compound; space group; method; volume [Å3/atom]; measured
ilmenite-type ZnGeO3; -; r²SCANh; 10; -
Rh13Pt3; Amm2; PBEsol; 14; -
Pr2NiZrO6; No. 14; r²SCAN+U; 13; -
SrNi5As3; Cmcm; r2SCAN; 15; -
AcPt2In4; No. 62; PBEsol; 22; -
antiperovskite Sc3InN; Pm-3m; r2SCAN; 18; volume 17.60 Å³/atom (diffraction)
η-Mo3Fe3N; -; r2SCAN; 12; -
In3SiO6; No. 148; r2SCAN; 12; -